crystal & symmetry & system & theory & remark & result & experiment \\
\hline
SnHg$_{3}$Pb$_{2}$S$_{6}$ & P3m1 & - & optB88-vdW & - & volume 24.1 Å³/atom & - \\
FeGa6Ge2 & P-62m & - & hybrid DFT (HSE06) & - & formation energy 0.21 eV/atom & - \\
Zn$_{2}$Hg$_{2}$Pd & R$\bar{3}$m & - & hybrid DFT (HSE06) & - & density of states within about 0.2 eV of the Fermi level 0.239 states/eV per atom & - \\
KAuCl4 & P21/c & - & HSE06@PBE & - & calculated smallest direct gap 2.737 eV & - \\
wolframite-type nickel molybdate & - & spins up-up-down & DFT (LDA) & - & largest spin moment on one atom 1.189 μB; energy relative to the parallel start -56.73 meV per Ni atom & NiMoO4 (C2/m): ordered moment 1.62 μB (for Ni, 1.5 K, neutron powder diffraction) \\
NiMnCsCl$_{6}$ & P312 & - & DFT-PBEsol & - & net magnetic moment 0.67 μB/atom & - \\
C18H10Cl2O2S2 & P-1 & - & DFT (LDA) & doubtful & mean electron effective mass 5.79 m_e & - \\
SnLa$_{2}$Br$_{2}$ & R$\bar{3}$m & - & HSE06+D3 & - & lattice constant a 4.547 Å; lattice constant c 30.38 Å; density 5.095 g/cm³; mean distance to the nearest neighbour 3.128 Å; shortest distance from La to its first shell of neighbours 3.111 Å; longest distance from La to its first shell of neighbours 3.196 Å & - \\
InNiMg$_{5}$ & P4/mmm & - & DFT (r2SCAN) & - & volume 20.3 Å³/atom & - \\
Ca3SbBrCl2 & P4/mmm & - & DFT (LDA) & - & hole mass (harmonic mean over directions) 0.337 m_e & - \\
ordered Ga$_{0.5}$Al$_{0.5}$Se & I4/mcm & - & vdW-DF-C09 & doubtful: it includes the strain energy of another functional's geometry & formation energy -0.67 eV/atom & - \\
In$_{6}$AsSb$_{5}$ & Pmmm & - & v2-sregTM & - & density of states within about 0.4 eV of the Fermi level 0.510 states/eV per atom & - \\
Ag2ZnGa2S5 & Cm & -1.5% biaxial strain in the (001) plane & WC & - & mean electron effective mass 0.15 m_e & - \\
ordered Hg$_{0.4}$Mg$_{0.6}$Se & R3m & - & DFT (r2SCAN) & - & calculated smallest direct gap 0.564 eV & - \\
MoAg & Pmma & - & SevenNet-0 (machine-learned potential) & without LO-TO splitting & highest zone-center phonon frequency 180 cm-1 & - \\
Ru$_{3}$AgNi$_{2}$Pt$_{2}$ & P1 & - & PET-OMat-S (machine-learned potential) & - & shear modulus (Hill average) 92.20 GPa; Young's modulus (Hill average) 242.1 GPa; highest zone-centre vibration of the computed cell 253.4 cm⁻¹; energy relative to the I4mm order -29.61 meV/atom; Poisson's ratio (Hill average) 0.313; longitudinal speed of sound in a polycrystal 4.980 km/s & - \\
MgIr2O6 & P-421m & - & DFT-PBEsol & - & density of states within about 0.4 eV of the Fermi level 0.588 states/eV per atom; energy relative to the P42/mnm order 74.06 meV/atom & - \\
RuGaH6 & R-3 & - & DFT (r2SCAN) & - & density of states within about 0.2 eV of the Fermi level 0.197 states/eV per atom; spin polarisation near the Fermi level -99.01 %; largest spin moment on one atom 0.617 μB & - \\
2H-ScCuO2 & P63/mmc & +2.4% shear strain between [1-100] and [11-20] & HSE06+BSE & - & refractive index at 589 nm with excitons 2.502 & - \\
Au2CuPbS4 & I-42m, no. 121 & - & PET-OMat-S (machine-learned potential) & - & formation energy -0.05 eV/atom & - \\
Li4TiS4 & I-42m & - & DFT (r2SCAN) & - & mean electron effective mass 1.21 m_e & - \\
Hf4TiSSe9 & Cm & - & r2SCAN+D3(BJ) & - & calculated smallest direct gap 0.474 eV & - \\
perovskite yttrium scandate & - & -3% uniaxial strain along [001], other dimensions held & DFT (r2SCAN) & - & onset of strong absorption (10 per μm) 5.506 eV; reflectance at 589 nm 12.94 %; refractive index at 589 nm 2.123; extinction coefficient at 589 nm 0.000; refractive index at 193 nm 2.883; extinction coefficient at 193 nm 0.855 & - \\
Cd3Hg3S4Te2 & P3m1 & - & DFT-PBEsol & - & volume 28.0 Å³/atom & - \\